vacancy-ordered double perovskite Cs2TeBr6 [Fm-3m, no. 225], using the Cs2TeCl6 cell parameters | OFR2 | calculated Eg: 1.62 eV [measured: unstrained Cs2TeBr6 (Fm-3m): optical gap = 2.2 eV (optical)]